Computed values

Task: estimate the r2SCAN meta-GGA result for the (1 3 1) surface plane of monoclinic Sc4Lu2SiS5 (space group C2/m, no. 12).
Answer: surface energy per unit area 0.72 J/m^2

Task: estimate the HSE06 with spin-orbit coupling result for rhombohedral BiAsTeSeS (space group R3m, no. 160).
Answer: difference between the minimum direct gap and the fundamental gap (HSE06+SOC) 0.00 eV, valley splitting at the valence band maximum (HSE06) 0.000 meV and relative weight of the Rashba component in the HSE06 conduction-band-edge spin texture 100 %

Q: What does r2SCAN meta-GGA give for the (10-11) surface of Nb4SiC3 (space group P63/mmc)?
A: The surface energy per unit area is 2.08 J/m^2.

Q: What does r2SCAN meta-GGA give for the (1 3 1) surface plane of orthorhombic Nb2CH2 (space group Fdd2, no. 43)?
A: The surface energy per unit area is 1.65 J/m^2.

Task: estimate the r2SCAN meta-GGA result for Tb3PS2 (space group Immm).
Answer: reflectance difference between polarizations at 555 nm 6 points

Q: What does r2SCAN meta-GGA give for Cu2In3Sn (space group Fmm2)?
A: The V/N is 19.7 Å³ per atom.

Task: estimate the PBE0 result for Mg2Ti3O8 (space group P4332).
Answer: ε(0) 21.2

Task: estimate the Meep, on r2SCAN result for hexagonal rhenium triboride (space group P6_3/mmc, no. 194).
Answer: wire grid polarizer contrast ratio at 193 nm 27.9 dB and wire grid polarizer transmission (193 nm) 28 %

Q: What does r2SCAN meta-GGA give for hexagonal Ga4In2O9 (space group P6_3/mcm, no. 193)?
A: The magnetization M is 0.00 μ_B/atom.

Task: estimate the G0W0@r2SCAN result for orthorhombic yttrium tritelluride (space group Cmcm, no. 63) (start: r²SCAN).
Answer: G0W0 electron lifetime at 2 eV 17.3 fs, G0W0 electron inelastic mean free path at 2 eV 11.1 nm, G0W0 quasiparticle lifetime of holes 2 eV below the Fermi level 7.5 fs, hot-hole inelastic mean free path λh at 2 eV from one-shot GW 3.2 nm and G0W0 electron inelastic mean free path at 5 eV 2.0 nm

Task: estimate the r2SCAN with independent particles and HSE06's gap, at long wavelengths result for hexagonal TiMgRb3Br9 (space group P6_3, no. 173).
Answer: IPA birefringence Δn(0) in the static limit 0.002 and long-wavelength refractive index (IPA) 1.89

Q: What does r2SCAN meta-GGA give for the (0 1 0) surface plane of ZrSi2-type hafnium disilicide?
A: The surface energy per unit area is 1.83 J/m^2.

Q: What does r2SCAN+rVV10 give for orthorhombic InCd2AsS2 (space group Cmc2_1, no. 36)?
A: The V/N is 26.1 Å³ per atom.

Task: estimate the r2SCAN meta-GGA result for rhombohedral PdKSe2 (space group R-3m, no. 166).
Answer: V/N 30.1 Å³ per atom

Q: What does r2SCAN meta-GGA give for cubic ReV (space group Pm-3m, no. 221)?
A: The compression modulus is 305 GPa.

Q: What does r2SCAN meta-GGA give for the (1 0 0) surface plane of orthorhombic MgLiH3 (space group Pnma, no. 62)?
A: The surface energy per unit area is 0.61 J/m^2.

Task: estimate the HSE06+D3 result for rhombohedral BiTlTeSe (space group R3m, no. 160).
Answer: computed minimum vertical gap between the valence and conduction bands 0.51 eV and density 8.42 g/cm³

Task: estimate the r2SCAN meta-GGA result for the (0 0 1) surface plane of monoclinic Ga2In4Sr3As6 (space group P2/m, no. 10).
Answer: surface energy per unit area 0.46 J/m^2

Task: estimate the r2SCAN meta-GGA result for tetragonal Zr6Y2LaN9 (space group I4/mmm, no. 139).
Answer: magnetization M 0.00 μ_B/atom

Task: estimate the HSEsol result for BaHf2SnS6 (space group Pmn21).
Answer: ε(0) 36.4

In experiments on MoN (P63mc), the volume is 10.01 Å³/atom (diffraction).
Q: What does DFT (PBEsol) give for δ1-molybdenum mononitride?
A: The V/N is 9.9 Å³ per atom.

Q: What does r2SCAN meta-GGA give for tetragonal Au4Nb (space group I4/mmm, no. 139)?
A: The V/N is 17.5 Å³ per atom.

Task: estimate the r2SCAN+rVV10 result for SnGeSeS (space group Pmc21).
Answer: compression modulus 31 GPa

Q: What does r2SCAN meta-GGA give for tetragonal Fe8GeTe7 (space group P4mm, no. 99)?
A: The density is 6.00 g/cm³, the cohesive energy Ec is 3.61 eV/atom and the DOS at the Fermi level is 0.266 per eV per atom.